Simulation summary

RbBrF$_2$ (R$\bar{3}$m), on the lattice of CsBrF2; GGA-PBEsol; G$_H$ 2.25 GPa; VRH-averaged elastic modulus E 5.99 GPa; elastic stiffness constant C$_{11}$ 10.75 GPa; elastic stiffness constant C$_{12}$ 2.69 GPa; elastic stiffness constant C$_{13}$ 3.62 GPa
MgZnCo$_4$S$_8$ (F$\bar{4}$3m), -2% biaxial strain in the (111) plane; HSE; length of lattice vector a 9.577 angstrom; theoretical density 4.404 g/cc; nearest-neighbor distance averaged over all atoms 2.257 angstrom; minimum first-shell distance around S 2.227 angstrom; maximum first-shell bond length around sulfur 2.364 angstrom; strain perpendicular to the (111) plane 1.366 %
SrCuMnGe$_2$ (F222), F222 order; GGA-PBEsol (remark: not the ground state); calculated E$_g$ 0.00 eV
YIn$_3$AlN$_5$ (R3m); r²SCAN+D3(BJ)-ATM (remark: without LO-TO splitting); top zone-centre optical mode 773 cm-1
TaPt$_2$Ni (I4/mmm); BEEF-vdW; formation energy from the elements -0.62 eV per atom
SiBi$_4$Te$_7$ (P$\bar{3}$m1), at 2 GPa; BEEF-vdW; cell volume per atom 33.0 Å³ per atom
Si$_2$Ge$_3$ (R3m), at 4.5 GPa; HSE; ΔV/V$_0$ -4.728 %
KCaHgSb (P$\bar{4}$3m); GGA-PBEsol; harmonic mean of the directional hole effective masses 0.338 m₀; G$_H$ 19.16 GPa; VRH-averaged elastic modulus E 46.63 GPa; elastic stiffness constant C$_{11}$ 52.74 GPa; elastic stiffness constant C$_{12}$ 14.79 GPa
NbMoSeTe$_3$ (P$\bar{6}$m2); PET-OMAD-S (machine-learned potential) (remark: doubtful: it includes the strain energy of another functional's geometry); formation energy from the elements -0.46 eV per atom
Pd$_6$Mg$_2$B (Fm$\bar{3}$m); MACE-MPA-0 (machine-learned potential); cell volume per atom 15.0 Å³ per atom
Fe$_2$TlTe$_3$ (Cmcm), spins 90° spiral; GGA-PBEsol; mean density of states in a window of roughly ±0.4 eV centred on E$_F$ 0.694 states/eV per atom; largest single-site spin moment (m$_{max}$) 1.967 Bohr magnetons; ΔE vs. the FM-start solution -17.41 meV per Fe atom
GaInO$_3$ (R3m); GGA-PBEsol; theoretical density 6.359 g/cc; nearest-neighbor distance averaged over all atoms 2.037 angstrom; length of lattice vector a 3.335 angstrom; c 18.91 angstrom; ⟨d$_{NN}$⟩ (In site, 5-fold coordination) 2.101 angstrom
Cu$_2$NiSn (R3m); GGA-PBEsol; formation energy from the elements -0.02 eV per atom [experimental value: Cu2NiSn (alloy, Fm-3m): formation enthalpy -56.39 kJ/mol (298 K, tin solution drop calorimetry)]
Hf$_3$VNi$_4$ (P4/mmm); N12 (remark: doubtful); magnetocrystalline anisotropy energy (positive for an easy axis) 0.015 meV/atom
Sr$_3$Pb$_5$O$_8$ (I4mm); r²SCAN; theoretical density 7.854 g/cc; nearest-neighbor distance averaged over all atoms 2.325 angstrom; length of lattice vector a 8.439 angstrom; c 8.471 angstrom; ⟨d$_{NN}$⟩ (Sr site, 4-fold coordination) 2.458 angstrom
CH$_7$P$_7$O$_4$ (Pc), -1% biaxial strain in the (100) plane; HISS; calculated E$_g$ 2.20 eV